Calculated properties

compound	space group	system	method	remark	result	observed
rock-salt YN	-	-	r²SCAN	-	volume 14.7 Å³/atom	volume 14.50 Å³/atom (diffraction)
PdTe<sub>2</sub>	Pa-3	at 2 GPa	MACE-MPA-0 (machine-learned potential)	-	volume 24.3 Å³/atom	PdTe2 (P-3m1) at ambient pressure: volume 23.90 Å³/atom (113 K, diffraction)
In<sub>3</sub>GaAsBi<sub>3</sub>	Pmm2	-	PET-OMat-S (machine-learned potential)	-	shear modulus (Hill average) 16.69 GPa; Young's modulus (Hill average) 42.99 GPa	-
PdLaRbO<sub>3</sub>	Imm2	-	MACE-MPA-0 (machine-learned potential)	-	lowest optical phonon at the zone centre (negative if imaginary) -100.3 cm⁻¹	-
Ag<sub>2</sub>BaPAs	I4mm	at the lattice parameters of BaCu<sub>2</sub>PAs	GGA-PBEsol	-	mean distance to the nearest neighbour 2.677 Å; mean distance from the Ag site to its 4 nearest neighbours 2.583 Å	-
rock-salt VO	Fm-3m	-	RPBE	-	volume 9.5 Å³/atom	volume 8.57 Å³/atom (diffraction)
Sc3Fe2AlO9	Cmmm	-	GGA-PBEsol	-	net magnetic moment 0.15 μB/atom	-
CuPt-ordered GaSb<sub>0.5</sub>As<sub>0.5</sub>	-	-	PBE+D3(BJ)	doubtful	density of states within about 0.2 eV of the Fermi level 0.030 states/eV per atom	-
Ti2InCN2	Cm	-1% uniaxial strain along [100]	GGA-PBE	-	lattice constant a 13.65 Å; lattice constant b 3.135 Å; lattice constant c 6.377 Å; density 6.273 g/cm³; mean distance to the nearest neighbour 2.125 Å; shortest distance from C to its first shell of neighbours 2.092 Å	-
In<sub>2</sub>ZnS<sub>4</sub>	Fmm2	-	r²SCAN	-	volume 24.3 Å³/atom	In2ZnS4 (R3m): volume 22.90 Å³/atom (diffraction)
quartz (SiO<sub>2</sub>)	P3<sub>2</sub>21	-	r²SCAN	-	mean electron effective mass 0.50 m_e	SiO2 (amorphous): electron mass 0.5 m_e (film, tunnelling effective mass, thermally grown thin oxide, Fowler-Nordheim tunnelling)
Ga<sub>4</sub>Pt	Ccce	-	PET-MAD-S 1.6 (machine-learned potential)	doubtful: it relaxed to a cell whose proportions differ from the given one's by over 8%	shear modulus (Hill average) 20.77 GPa; Young's modulus (Hill average) 57.55 GPa; Poisson's ratio (Hill average) 0.386; longitudinal speed of sound in a polycrystal 3.629 km/s; transverse speed of sound in a polycrystal 1.565 km/s; elastic Debye temperature 198.8 K	-
AgPdRb<sub>2</sub>F<sub>6</sub>	I4/mmm	-3% strain applied along the [001] axis	GGA-PBE	-	density of states within about 0.2 eV of the Fermi level 0.380 states/eV per atom	-
Ag3Zn3Sn2	Pmm2	-	r2SCAN+SOC	-	density of states within about 0.2 eV of the Fermi level 0.273 states/eV per atom	-
ordered PtS<sub>0.5</sub>Se<sub>1.5</sub>	P3m1	-1.2% strain applied along the [11-20] axis	PBE+D3(BJ)	-	volume 19.1 Å³/atom	-
Ru<sub>3</sub>Ta	Pm-3m	-	WC	-	density of states within about 0.2 eV of the Fermi level 1.151 states/eV per atom; mean Fermi velocity 4.686 10⁵ m/s	-
FeSe	P6<sub>3</sub>/mmc	magnetic moments reversed on every other (0001) plane	GGA-PBEsol	-	lattice constant a 3.516 Å; lattice constant c 5.142 Å; density 8.136 g/cm³; mean distance to the nearest neighbour 2.403 Å	FeSe (NiAs type, P63/mmc): a = 3.64, c = 5.96 Å; FeSe (hexagonal, P63/mmc): density 6.7 g/cm³ (298 K)
ordered Ta<sub>0.5</sub>Nb<sub>0.5</sub>N	P4/mmm	-	PET-OMat-S (machine-learned potential)	-	shear modulus (Hill average) 63.63 GPa; Young's modulus (Hill average) 177.5 GPa; elastic constant C11 377.4 GPa; elastic constant C12 331.9 GPa; elastic constant C13 134.9 GPa; elastic constant C33 570.6 GPa	-
AlLuN<sub>2</sub>	P4/mmm	at the lattice parameters of ScAlN<sub>2</sub>	PET-OMat-S (machine-learned potential)	-	elastic constant C44 169.8 GPa	-
Co2NiCu	I4/mmm	-	DFT-LDA	-	net magnetic moment 0.96 μB/atom	-
CoScSi	Pnma	-2.25% strain applied along the [100] axis	PW91	doubtful: the average over energy may be far from the value at the Fermi level itself, and can even change the other way	density of states within about 0.4 eV of the Fermi level 0.530 states/eV per atom	-
Ga<sub>12</sub>Th	Fm-3m	-	PET-OMat-S (machine-learned potential)	-	volume 23.1 Å³/atom	-
Al<sub>5</sub>CoW<sub>2</sub>	P4/mmm	+0.5% strain applied along the [100] axis	MACE-MPA-0 (machine-learned potential)	-	volume 14.2 Å³/atom	-
ordered Ba<sub>0.5</sub>Sr<sub>0.5</sub>HfO<sub>3</sub>	P4/mmm	-	MACE-MPA-0 (machine-learned potential)	-	volume 14.5 Å³/atom	-
Ga<sub>2</sub>Cr<sub>2</sub>CaO<sub>7</sub>	C2/c	-	PBE+U	-	volume 14.4 Å³/atom	-
Mn5Sn3	P63/mcm	-	PET-OMat-S (machine-learned potential)	-	lowest optical phonon at the zone centre (negative if imaginary) 57.83 cm⁻¹	-
Pb<sub>4</sub>Zn<sub>4</sub>CoY<sub>2</sub>	Pmm2	under biaxial strain of +1% in the (010) plane	PET-OMat-S (machine-learned potential)	-	energy relative to the unstrained cell 1.182 meV/atom; mean in-plane stress, positive in tension 0.807 GPa	-
NbSiC<sub>2</sub>	P3m1	-	DFT-LDA	-	density of states within about 0.2 eV of the Fermi level 0.257 states/eV per atom	-
cubic ZrBaO<sub>3</sub>	Pm-3m	-	DFT-LDA	-	lowest optical phonon at the zone centre (negative if imaginary) 103.2 cm⁻¹; mean electronic relative permittivity 4.928	electronic permittivity 4
YSc2Ga3N6	C2	+1.5% biaxial strain in the (010) plane	PET-OMat-S+D3(BJ) (machine-learned potential)	-	energy relative to the unstrained cell 6.154 meV/atom; mean in-plane stress, positive in tension 5.837 GPa	-
HgMnBa<sub>2</sub>S<sub>4</sub>	P4/mmm	sheared by +3% between the [100] and [001] axes	HSE	-	net magnetic moment 0.61 μB/atom	-
Co<sub>8</sub>Nb<sub>3</sub>Ti	P-4m2	-	PET-OMat-S (machine-learned potential)	-	shear modulus (Hill average) 108.7 GPa; Young's modulus (Hill average) 276.1 GPa; elastic constant C11 352.6 GPa; elastic constant C12 107.2 GPa; elastic constant C13 139.9 GPa; elastic constant C33 319.3 GPa	-